{"compound": "germanium selenide", "system": "isolated sheet", "method": "HSE06@PBE", "computed band gap [eV]": 1.25}
{"compound": "wurtzite ZnSe", "space_group": "P63mc", "system": "+2% biaxial strain in the (0001) plane, other dimensions held", "method": "PBEsol+SOC", "computed smallest direct gap [eV]": 0.817, "expt.": "ZnSe (P63mc): band gap 2.87 eV (at 15 K, by transmission spectroscopy, on a single crystal)"}